Computed values

Formula & Symmetry & Case & Method & Remark & Volume [Å^3/atom] & measured \\
\hline
Co1 Fe1 Ga1 V1 & F$\bar{4}$3m & -1.6% [001] uniaxial strain & SevenNet-l3i5 (machine-learned potential) & - & 11.8 & - \\
PbSe & Pm-3m & at 6 GPa & SevenNet-l3i5 (machine-learned potential) & - & 24.6 & PbSe (Fm-3m) at ambient pressure: volume 28.45 Å³/atom (120 K, diffraction) \\
Ba6 Bi3 N2 & I4/mmm & - & DFT-PBEsol & - & 35.9 & - \\
BeCN2 & I-42d & +0.75% biaxial strain in the (001) plane & DFT-HSE06 & - & 9.6 & - \\
Ag3 Ba3 Ca1 Pd3 Sr2 & C2 & (100) plane strained biaxially by -1% & DFT-HSE06 & - & 31.0 & - \\
Co2 Ni4 Pd1 Ru1 & P$\bar{4}$m2 & - & DFT-r2SCAN & doubtful & 11.8 & - \\
Ag4AlGa3Te8 & C2 & - & DFT-HSE06 & - & 30.8 & - \\
Se1 Si1 Sr3 & Imma & - & DFT-PBEsol & - & 35.8 & - \\
C16 F8 I2 & P2$_{1}$/c & - & r2SCAN+D3(BJ) & - & 15.0 & volume 15.33 Å³/atom (123 K, diffraction) \\
C1 N1 Rb1 & Pmmn & - & DFT-PBEsol & - & 25.6 & - \\
Sc5 Se1 Te4 & R$\bar{3}$m & - & MS-PBEl & - & 24.7 & - \\
Cu1 In1 Se2 & R$\bar{3}$m & (0001) plane strained biaxially by +3% & HISS & - & 21.1 & unstrained Cu1 In1 Se2 (I-42d): volume 24.26 Å³/atom (diffraction) \\
beta-Al$_{2}$TiO$_{5}$ & - & -1% [001] uniaxial strain & MACE-MPA-0 (machine-learned potential) & - & 10.4 & - \\
Ag2CuNTe4 & I-4 & - & DFT-r2SCAN & - & 25.4 & - \\
L12 Ni$_{3}$Ge & - & - & DFT-HSE06 & - & 11.0 & - \\
Ag2 Al1 Ga1 S6 Zn2 & P1 & - & DFT-r2SCAN & - & 20.8 & - \\